DFT results

Ru$_5$Mo [P-6m2]
functional: GGA-PBEsol
lattice parameter a: 2.708 Å
length of lattice vector c: 12.90 Å
density ρ: 12.19 g/cc
average distance from each atom to its closest neighbor: 2.644 Å

half-Heusler ScNiSb [F-43m], at 2.5 GPa
functional: GGA-PBEsol
lattice parameter a: 5.994 Å
density ρ: 6.952 g/cc
average distance from each atom to its closest neighbor: 2.595 Å
shortest Ni–neighbor distance in the first coordination shell: 2.595 Å
maximum distance from Ni to its first-shell neighbors: 2.595 Å
ΔV/V$_0$: -2.065 %
observed: ScNiSb (F-43m) at ambient pressure: a = 6.07 Å (X-ray diffraction)

Zn$_2$HgSeTe$_2$ [I-4m2]
functional: GGA-PBEsol
lattice parameter a: 4.296 Å
length of lattice vector c: 18.24 Å
density ρ: 6.567 g/cc
average distance from each atom to its closest neighbor: 2.590 Å

rock-salt SrS, at 4 GPa
functional: GGA-PBEsol
lattice parameter a: 5.848 Å
density ρ: 3.975 g/cc
average distance from each atom to its closest neighbor: 2.924 Å
shortest Sr–neighbor distance in the first coordination shell: 2.924 Å
maximum distance from Sr to its first-shell neighbors: 2.924 Å
ΔV/V$_0$: -6.306 %
observed: SrS (Fm-3m) at ambient pressure: a = 6.02 Å (298 K); SrS (NaCl type, Fm-3m) at ambient pressure: density 3.7 g/cm³

Al$_2$GaAsSb$_2$ [I-4m2]
functional: GGA-PBEsol
lattice parameter a: 4.245 Å
length of lattice vector c: 17.88 Å
density ρ: 4.558 g/cc
average distance from each atom to its closest neighbor: 2.570 Å

Rh [Fm-3m]
functional: GGA-PBEsol
lattice parameter a: 3.783 Å
density ρ: 12.62 g/cc
average distance from each atom to its closest neighbor: 2.675 Å
shortest Rh–neighbor distance in the first coordination shell: 2.675 Å
maximum distance from Rh to its first-shell neighbors: 2.675 Å
observed: a = 3.804 Å (fcc), density 12.41 g/cm³ (ccp, 293 K)

NbZr$_2$CN$_2$ [I4mm]
functional: r²SCAN
lattice parameter a: 3.228 Å
length of lattice vector c: 13.72 Å
density ρ: 7.327 g/cc
average distance from each atom to its closest neighbor: 2.243 Å

L11 NiCu [R-3m]
functional: GGA-PBEsol
lattice parameter a: 2.471 Å
length of lattice vector c: 12.20 Å
density ρ: 9.440 g/cc
average distance from each atom to its closest neighbor: 2.471 Å

CdO [Fm-3m], +2.4% uniaxial strain along [111]
functional: r²SCAN
lattice parameter a: 4.719 Å
density ρ: 8.121 g/cc
average distance from each atom to its closest neighbor: 2.360 Å
shortest Cd–neighbor distance in the first coordination shell: 2.360 Å
maximum distance from Cd to its first-shell neighbors: 2.360 Å
mean lateral strain ε$_{lat}$: -0.797 %
observed: unstrained CdO (Fm-3m): density 8.15 g/cm³ (293 K, crystalline); unstrained CdO (rock salt, Fm-3m): a = 4.72 Å (X-ray diffraction)

Ge-I
functional: GGA-PBEsol
lattice parameter a: 5.673 Å
density ρ: 5.286 g/cc
average distance from each atom to its closest neighbor: 2.456 Å
shortest Ge–neighbor distance in the first coordination shell: 2.456 Å
maximum distance from Ge to its first-shell neighbors: 2.456 Å
observed: a = 5.65 Å (diamond, 290 K), density 5.32 g/cm³ (fcc, 293 K)

Ruddlesden-Popper TiSr$_2$O$_4$, at 8 GPa
functional: GGA-PBEsol
lattice parameter a: 3.813 Å
length of lattice vector c: 12.31 Å
density ρ: 5.327 g/cc
average distance from each atom to its closest neighbor: 2.063 Å
shortest O–neighbor distance in the first coordination shell: 1.907 Å
maximum distance from O to its first-shell neighbors: 1.972 Å
observed: TiSr2O4 (I4/mmm) at ambient pressure: density 4.7 g/cm³; TiSr2O4 (K2NiF4 type, I4/mmm) at ambient pressure: a = 3.88, c = 12.6 Å (X-ray diffraction)

ordered InP$_{0.5}$Sb$_{0.5}$ [P-4m2]
functional: GGA-PBEsol
lattice parameter a: 4.374 Å
length of lattice vector c: 6.208 Å
density ρ: 5.347 g/cc
average distance from each atom to its closest neighbor: 2.639 Å

α-Mg$_3$Sb$_2$
functional: GGA-PBEsol
lattice parameter a: 4.554 Å
length of lattice vector c: 7.189 Å
density ρ: 4.069 g/cc
average distance from each atom to its closest neighbor: 2.876 Å
shortest Mg–neighbor distance in the first coordination shell: 2.824 Å
maximum distance from Mg to its first-shell neighbors: 3.247 Å
observed: a = 4.562, c = 7.229 Å (trigonal, CaAl2Si2-type, 299.45 K, synchrotron powder XRD), density 4.088 g/cm³ (α)

Pt$_7$Li [Fm-3m]
functional: GGA-PBEsol
lattice parameter a: 7.752 Å
density ρ: 19.57 g/cc
average distance from each atom to its closest neighbor: 2.741 Å
observed: a = 7.725 Å (diffraction)

NiAs-type ScTe
functional: GGA-PBEsol
lattice parameter a: 4.044 Å
length of lattice vector c: 6.936 Å
density ρ: 5.835 g/cc
average distance from each atom to its closest neighbor: 2.908 Å
observed: a = 4.12, c = 6.748 Å (NiAs type), density 5.65 g/cm³ (hexagonal, 298 K)

rock-salt MgS
functional: r²SCAN
lattice parameter a: 5.193 Å
density ρ: 2.674 g/cc
average distance from each atom to its closest neighbor: 2.596 Å
average distance from Mg to its 6 nearest neighbors: 2.596 Å
observed: a = 5.19 Å (NaCl, 298 K), density 2.68 g/cm³ (pycnometry)